First-principles data

Q: What does rVV10 give for Y2Sc3AlN6 in C2/m (remark: doubtful: the gap is so narrow that the bands may be inverted)?
A: The conduction-band effective mass is 0.25 mₑ.

Task: estimate the PBEsol result for the (100) facet of MoTaN in P4/nmm, no. 129 (4.6 Å film) (remark: doubtful: it includes the strain energy of another functional's geometry).
Answer: surface energy γ 3.4 J/m^2

Task: estimate the r2SCAN+D3(BJ) result for Ga₃PAs₂ in P6₃mc, no. 186.
Answer: calculated band gap Eg 1.2 eV

Task: estimate the SevenNet-l3i5+D3(BJ) (machine-learned potential) result for a neutral Sc-site vacancy (site 2 of 3) in InSc₃YN₅ in Imm2, no. 44 (30-atom cell, from the pure elements).
Answer: energy of formation 8.1 eV

Task: estimate the PBEsol result for the (110) facet of YbH₂ in Pnma, no. 62 (8.9 Å film) (remark: 4f levels left out).
Answer: ionisation energy 4.8 eV

Q: What does PBEsol give for the (100) surface of PtNiSi2 in Pmn21 (3.5 Å film)?
A: The surface energy γ is 1.7 J/m^2.

Q: What does LDA+SOC give for the (101) surface of NaBi in P4/mmm (16.9 Å film) (remark: doubtful)?
A: The average DOS within approximately ±0.2 eV of the Fermi level is 0.343 states/eV per atom.

Q: What does HSE06@PBE give for PdF₄ in I4₁md, no. 109?
A: The calculated widest DOS gap near the Fermi level EF is 2.818 eV and the calculated HOMO-LUMO gap is 2.818 eV.

Q: What does optB88-vdW give for the (11-20) facet of ordered Cd₀.₈Zn₀.₂Te in R3m, no. 160 (4.5 Å film)?
A: The ionisation energy is 5.5 eV.

Q: What does PBE+D3(BJ) give for tetradymite-type Bi2SeTe2 in R-3m?
A: The volume is 32 A^3/atom.

Q: What does PBEsol give for C on the N site (next to 1 Si) in ZnSiN₂ in R3m, no. 160 (under -1.2% of biaxial strain in the (0001) plane (on the ordered crystal's own axes), 12.5% C) (remark: doubtful)?
A: The net μ_spin per cell is 0.312 μ_B and the highest spin moment of any atom is 0.080 μ_B.

Task: estimate the PBE result for Bi on the Ge site (next to 2 Si and 2 Sn) in ordered Sn₀.₁₂₅Si₀.₃₇₅Ge₀.₅ in Amm2, no. 38 (1 in 16).
Answer: lattice parameter along the a axis 4.097 Å, lattice parameter b 8.260 Å, length of lattice vector c 11.62 Å, avg. dopant–NN distance (4 neighbors) 2.753 Å and relative change in mean atomic volume 2.889 %

Experiment gives CuO (C2/c) a work function of 5.34 eV (photoelectric threshold of semiconductor, surface possibly not fully clean).
Q: What does LDA give for the (101) facet of CuO in P4₂/mmc, no. 131 (7.7 Å film)?
A: The work function Φ is 5.9 eV.

Task: estimate the rigid-ion Morse (force field) result for Zn₃MgCoO₅ in Imm2, no. 44.
Answer: volume 9 A^3/atom

In the lab, LaH2 (Fm-3m) shows a formation enthalpy of -48.3 kcal/mol (298 K).
Q: What does PBEsol give for fluorite-type LaH₂?
A: The E_form is -0.7 eV per atom.

Task: estimate the AM05 result for the (110) facet of zinc-blende Sn₀.₅Ge₀.₅ (11.0 Å film, hydrogen-capped).
Answer: conduction band minimum below the vacuum level 4.0 eV

Q: What does PBEsol+U give for N on the O site (site 2 of 2) in InCu₂ScO₄ in P-3m1, no. 164 (6.25% N)?
A: The calculated HOMO-LUMO gap is 0.000 eV.

Task: estimate the PBEsol result for the (11-20) surface of BiAs in R3m (4.2 Å film).
Answer: average nearest-neighbour interatomic distance 2.766 Å, extent of the slab's atomic coordinates along the surface normal 2.048 Å and minimum distance between any two atoms 2.766 Å

Task: estimate the BLYP result for the (111) facet of In₃Lu in Pm-3m, no. 221 (7.8 Å film) (remark: doubtful).
Answer: average DOS within approximately ±0.2 eV of the Fermi level 0.582 states/eV per atom

In experiments on OsSbS (P21/c), the band gap is 1.2 eV (powder, 300 K, handbook value).
Task: estimate the PBE result for OsSbS in P2₁/c, no. 14.
Answer: calculated minimum direct energy gap 1.333 eV

Task: estimate the revTPSS result for a neutral Sn-on-Ge antisite (site 6 of 6) in SnSi₅Ge₆ in P3m1, no. 156 (36-atom cell, from the pure elements) (remark: doubtful: it includes the strain energy of another functional's geometry).
Answer: energy of formation 0.2 eV

Task: estimate the r²SCAN result for a neutral Al-on-Ga antisite in Al₂GaN₃ in Cmc2₁, no. 36 (24-atom cell, from the pure elements) (remark: doubtful: it includes the strain energy of another functional's geometry).
Answer: energy of formation -2.0 eV

Q: What does LDA give for FeScBi₂O₆ in R3, no. 146?
A: The volume is 13 A^3/atom.

Q: What does PBE0 give for N on a lattice site in hexagonal-diamond Ge (under -2% of biaxial strain in the (0001) plane, 25% N) (remark: doubtful)?
A: The net μ_spin per cell is 0.038 μ_B and the highest spin moment of any atom is 0.015 μ_B.